| formula | symmetry | functional | remark | result | lab value |
|---|---|---|---|---|---|
| Ca-Gd-Pt compound CaGdPt2 | P4/mmm | r²SCAN | the magnetic order is undecided | largest atomic magnetic moment 7.04 μB; μ_0M_s 0.00 T; modulus of the electron spin polarization P(EF) 0.00 %; FM stabilisation energy against the most favourable competing order -1 meV per magnetic atom | - |
| Co-Ru-Al compound Co5Ru3Al2 | P4/mmm | r²SCAN | - | largest atomic magnetic moment 2.19 μB; μ_0M_s 0.00 T; modulus of the electron spin polarization P(EF) 0.00 %; FM stabilisation energy against the most favourable competing order -12.2 meV per magnetic atom | - |
| Pb4BiFeTi4O15 | Cmm2 | r²SCAN+U | - | largest atomic magnetic moment 3.77 μB; μ_0M_s 0.00 T; FM stabilisation energy against the most favourable competing order -19 meV per magnetic atom | - |
| tungsten molybdenum sulfide W18MoS35 | P3m1 | r²SCAN+rVV10 | the magnetic order is undecided | largest atomic magnetic moment 1.72 μB; μ_0M_s 0.02 T; FM stabilisation energy against the most favourable competing order -1 meV per magnetic atom | - |
| barium neodymium magnesium hydride Ba2Nd2Mg2H | I-4 | r²SCAN+rVV10 | 4f moments left out; the magnetic order is undecided | largest atomic magnetic moment 0.03 μB; μ_0M_s 0.03 T; modulus of the electron spin polarization P(EF) 11 % | - |
| titanium zinc oxide Ti3Zn2O | P4132 | r²SCAN | the magnetic order is undecided | largest atomic magnetic moment 0.32 μB; μ_0M_s 0.23 T; modulus of the electron spin polarization P(EF) 35 %; FM stabilisation energy against the most favourable competing order 1 meV per magnetic atom | - |
| mercury zinc iridium telluride Hg2Zn33IrTe36 | Pmm2 | r²SCAN | - | largest atomic magnetic moment 0.89 μB; μ_0M_s 0.00 T; FM stabilisation energy against the most favourable competing order -112 meV per magnetic atom | - |
| Bi2Co2O7 | Fd-3m | r²SCAN | - | largest atomic magnetic moment 0.40 μB; μ_0M_s 0.19 T; FM stabilisation energy against the most favourable competing order 34 meV per magnetic atom | - |
| In17RuNbMo2O36 | P1 | r²SCAN | - | largest atomic magnetic moment 2.14 μB; μ_0M_s 0.07 T | - |
| yttrium manganese tungsten oxide YMnWO6 | Pna21 | r²SCAN | the magnetic order is undecided | largest atomic magnetic moment 3.21 μB; μ_0M_s 0.45 T; FM stabilisation energy against the most favourable competing order 1 meV per magnetic atom | - |
| Ti-Cu-Ag compound Ti3Cu2Ag | P4/nmm | r²SCAN | the magnetic order is undecided | largest atomic magnetic moment 0.83 μB; μ_0M_s 0.00 T; modulus of the electron spin polarization P(EF) 0.00 %; FM stabilisation energy against the most favourable competing order -3 meV per magnetic atom | - |
| Fe3Al2CO2 | P-3m1 | r²SCAN | the magnetic order is undecided | largest atomic magnetic moment 2.91 μB; μ_0M_s 1.21 T; modulus of the electron spin polarization P(EF) 41 %; FM stabilisation energy against the most favourable competing order 0.0 meV per magnetic atom | - |
| terbium iridium iodide Tb6IrI10 | P-1 | r²SCAN+rVV10 | 4f moments left out; the magnetic order is undecided | largest atomic magnetic moment 0.05 μB; μ_0M_s 0.02 T | - |
| lanthanum iron germanide LaFeGe2 | P-1 | r²SCAN | - | largest atomic magnetic moment 2.41 μB; μ_0M_s 0.00 T; modulus of the electron spin polarization P(EF) 0.00 %; FM stabilisation energy against the most favourable competing order -77 meV per magnetic atom | - |
| aluminum titanium selenide AlTi2Se4 | Pm | r²SCAN+rVV10 | - | largest atomic magnetic moment 1.06 μB; μ_0M_s 0.10 T; modulus of the electron spin polarization P(EF) 13 %; FM stabilisation energy against the most favourable competing order -8 meV per magnetic atom | - |
| MnTiO3-II | - | HSE | - | largest atomic magnetic moment 4.18 μB; μ_0M_s 0.00 T; FM stabilisation energy against the most favourable competing order -25 meV per magnetic atom | ordered moment 3.9 μB (for Mn, 2 K, neutron diffraction) |